{"formula": "strontium indate (SrIn2O4)", "sg": "Pnma", "case": "on the r2SCAN structure", "measured": "band gap 3.67 eV (orthorhombic, powder, diffuse reflectance)", "xc": "HSE06 hybrid DFT", "calculated minimum direct energy gap [eV]": 3.52}
{"formula": "spinel ZnFe2O4", "sg": "Fd-3m", "case": "on the r2SCAN+U structure", "measured": "smallest direct gap 2.33 eV (spinel, ceramic, optical, partially inverted spinel, diffuse reflectance)", "xc": "PBEsol-1/2", "calculated minimum direct energy gap [eV]": 0.98}
{"formula": "potassium tetrahydroborate (KBH4)", "sg": "P42/nmc", "xc": "r²SCAN0", "calculated minimum direct energy gap [eV]": 8.40}
{"formula": "Sr-åkermanite (strontium magnesium disilicate)", "case": "on the r2SCAN structure", "xc": "G0W0 from HSE06", "calculated minimum direct energy gap [eV]": 8.51}